Simulation summary

## MnS in P6_3/mmc, at 10 GPa
MACE-MPA-0 (machine-learned potential) results
remark: doubtful: it relaxed to a cell whose proportions differ from the given one's by over 8%
V/N: 13 Å³/atom
expt.: MnS (F-43m) at ambient pressure: volume = 21.95 Å³/atom (diffraction)

## CuZrWO6 in P4_2nm, +2% biaxial strain in the (110) plane
LDA+U results
largest on-site spin moment: 0.774 μ_B

## MnNiAs2 in P-3m1, -2.4% biaxial strain in the (0001) plane
MACE-MPA-0 (machine-learned potential) results
remark: not the ground state
V/N: 15 Å³/atom

## Ag2Au2OSe in Amm2
SevenNet-0 (machine-learned potential) results
incompressibility: 46 GPa